Calculated properties

r2SCAN gives WSe3 [P4/ncc] a calculated minimum direct band gap of 0.695 eV.
HSE06@PBE gives ZrAl$_{2}$MgO$_{6}$ [R32] (at 3 GPa) a calculated minimum direct band gap of 5.651 eV.
PBE+D3(BJ) gives W$_{4}$S$_{5}$Te$_{3}$ [Pm] a calculated minimum direct band gap of 0.496 eV.
PBEsol predicts that MgCs$_{2}$H$_{2}$F$_{2}$ [I4/mmm] (+3% uniaxial strain along [001]) has a calculated minimum direct band gap of 3.537 eV.
PBE gives Hf$_{3}$GeO$_{8}$ [Pmm2] a calculated minimum direct band gap of 2.174 eV.
LDA predicts that Ge$_{3}$Si$_{3}$N$_{8}$ [Imm2] (-4.5% uniaxial strain along [100]) has a calculated minimum direct band gap of 2.176 eV.
PBE predicts that BiYO3 [Pmm2] has a calculated minimum direct band gap of 1.731 eV. When BiYO3 (defective fluorite-type cubic, Fm-3m) is measured, the smallest direct gap is 3.6 eV (film, spectroscopic ellipsometry and optical transmission).
GW (G0W0 from PBEsol) gives double perovskite BiYBa$_{2}$O$_{6}$ [Fm$\bar{3}$m] (on the lattice of Ba2YNbO6) a calculated minimum direct band gap of 4.143 eV.
PW91 predicts that B4 magnesium monoxide has a calculated minimum direct band gap of 3.154 eV. When MgO (Fm-3m) is measured, the band gap is 7.8 eV (direct).
PBE0@PBE gives Sn3ZnO4 [Pmm2] (+3% biaxial strain in the (001) plane, other dimensions held) a calculated minimum direct band gap of 3.246 eV.
LDA (VWN) predicts that α-titanium nitride bromide (-4.5% uniaxial strain along [001]) has a calculated minimum direct band gap of 0.455 eV.
HSE06@PBE predicts that CsCl-type thallium monoiodide [Pm$\bar{3}$m] has a calculated minimum direct band gap of 2.472 eV. When TlI (Cmcm) is measured, the band gap is 2.79 eV.